## molybdenum mononitride(11-20) slab [P63/mmc], film 4.2 angstroms in thickness
PBEsol results
remark: doubtful
density of electronic states g(E) within roughly 0.2 eV on either side of the Fermi level: 0.464 states/eV per atom

## WMoN2 [P63/mmc]
PBEsol results
density of electronic states g(E) within roughly 0.4 eV on either side of the Fermi level: 0.364 states/eV per atom

## Ga4N3Cl3 [Cm], isolated sheet, 2-layer slab
PBE+D3(BJ) results
cleavage energy: 0.26 J m-2

## ZnSiN2 [P3m1], (11-20) surface, 9.1 Å film
HSE06@PBE results
IP: 6.15 eV

## 2H-molybdenum ditelluride, Vac(Te)^{0}, supercell of 24 atoms, under tellurium-rich conditions
LDA results
remark: doubtful: it includes the strain energy of another functional's geometry
formation energy E_f: 3.18 eV

## MnCo3(111) slab [Pm-3m], film 3.9 angstroms in thickness
PBEsol results
remark: doubtful
calculated energy gap: 0.00 eV

## In2GaAlN4 [Pm], neutral Al-on-Ga antisite, 32-atom cell, from the pure elements
PET-OMat-S (machine-learned potential) results
formation energy E_f: -1.87 eV

## MoGeSi(110) slab [I4mm], film 9.3 angstroms in thickness
optB88-vdW results
remark: doubtful: it includes the strain energy of another functional's geometry
surface energy σ: 1.95 J m-2

## ScAlO3 [C2/m]
PBEsol results
atomic volume: 10.4 Å^3/atom
experimental value: ScAlO3 (Pnma): volume 9.30 Å³/atom (283 K, diffraction)

## LiInF4(010) slab [Pbcn], film 17.6 angstroms in thickness
PBEsol+D3 results
IP: 9.26 eV

## Cu2InGaSe4 [I-4], Cd(Ga), site fraction 1/4
PBE results
energy of substitution: 0.45 eV

## hcp strontium(10-10) slab [P63/mmc], film 14.5 angstroms in thickness
optB86b-vdW results
calculated energy gap: 0.00 eV
experimental value: bulk Sr (Fm-3m): band gap 0 eV (a metal, no gap)